| Crystal | Space group | Case | Functional | Result | experiment |
|---|---|---|---|---|---|
| tungsten molybdenum carbide (W3MoC4) | P-6m2 | - | DFT (r2SCAN) | shear modulus 282 GPa; Young's modulus 683 GPa | - |
| inverse trirutile Cr2WO6 | P4_2/mnm | - | hybrid DFT (HSE06) | calculated least direct gap 3.15 eV; density 6.87 g/cm³; energy above competing phases 0 meV/atom | density = 6680 kg/m³ |
| K-Pt-Ga compound KPtGa6 | P4/mmm | (201) slab | DFT-PBEsol | surface energy 0.75 J/m² | - |
| barium neodymium cadmium hydride (Ba2Nd2Cd2H) | I-4 | - | DFT-PBEsol | volume 30.7 Å³ per atom | - |
| Cs2MgGeTe4 (110) surface | I-42m | - | HSE06, as a correction to r2SCAN+rVV10 | ionisation energy by HSE06 3.40 eV; electron affinity by HSE06 at the most stable face 1.88 eV | - |
| rubidium sodium vanadium oxide (RbNa2VO4) | I-42m | - | DFT (r2SCAN) | bulk modulus 47 GPa | - |
| actinium magnesium germanide (Ac4Mg7Ge6) | C2/m | - | DFT (r2SCAN) | shear modulus 41 GPa; Young's modulus 100 GPa | - |
| AgCuCdGaS4 | I-4 | - | DFT (r2SCAN) | formation energy -0.53 eV per atom | - |
| NaGdGe38Se8S32 | P1 | - | DFT (r2SCAN) | shear modulus 11 GPa; Young's modulus 29 GPa | - |
| HfTaO3N | P21/c | - | hybrid DFT (HSE06) | calculated least direct gap 3.65 eV; density 10.55 g/cm³; energy above competing phases 3 meV/atom | Ta0.5Hf0.5N0.5O1.5 (alloy, P21/c): smallest direct gap = 2.66 eV (diffuse reflectance) |
| Li4Ta3Mo4Re3N16 | Amm2 | - | an optimally tuned hybrid (PBE-based) | tuned share of exact exchange at short range 7.0 %; spread of the Wannier function that it's tuned on 3.53 Å² | - |
| Hf3Ti3C2N3 | Cm | (10-1) surface | DFT (r2SCAN) | surface energy 1.84 J/m² | - |
| Zr-Co-Au compound Zr6CoAu2 | P-62m | - | DFT (r2SCAN) | formation energy -0.34 eV per atom | - |
| LiCu3TiS4 | P-43m | (211) surface | DFT (r2SCAN) | surface energy 0.66 J/m² | - |
| magnesium rhodium arsenide (Mg4Rh7As6) | Im-3m | pH: 7 | a Pourbaix diagram (r2SCAN, with tabulated energies of ions and oxides) | driving force to decompose in water at pH 7 and 0 V 0.71 eV per atom; share of its atoms other than O and H that dissolve or leave as gas at pH 7 and 0 V 24 %; volume of the solids with oxygen that it turns into at pH 7 and 0 V, over its own 0.0 | - |
| barium aluminum oxide (BaAl2O4) | R-3m | (0001) slab | the study of adsorption in HSE06 (starting from r2SCAN's structures) | adsorption energy of F by HSE06 1.75 eV | - |
| palladium aluminum oxide (PdAlO2) | R-3m | (01-12) slab, slab: large | DFT (r2SCAN) | adsorption energy of F by r2SCAN -0.33 eV | - |
| scandium iridium telluride (Sc2IrTe6) | P-3m1 | - | a learned potential, on a structure that the potential relaxed and DFT didn't | volume by a learned potential, on a structure that it relaxed and DFT didn't 27.18 Å³ per atom; formation energy by a learned potential, on a structure that it relaxed and DFT didn't -0.791 eV per atom; energy above rivals by a learned potential, on a structure that it relaxed and DFT didn't 121 meV per atom | - |
| Co2TeO6 | P-31m | - | r2SCAN+U+rVV10 | volume 10.8 Å³ per atom | - |
| gallium aluminum antimonide (Ga7AlSb8) | F-43m | (110) slab | r2SCAN+rVV10 | surface energy 0.70 J/m² | - |
| LiLaLuBiO6 | P2_1 | - | DFT (r2SCAN) | bulk modulus 78 GPa | - |
| Sc-Zr-Ir compound ScZrIr2 | P4/mmm | (311) slab | DFT (r2SCAN) | surface energy 1.85 J/m² | - |
| Na2TiTeO6 | R3 | - | DFT (r2SCAN) | bulk modulus 88 GPa | - |
| Rb2HfO2(O2) | Cmcm | - | hybrid DFT (HSE06) | calculated least direct gap 5.13 eV; calculated band gap with spin-orbit coupling 5.12 eV | - |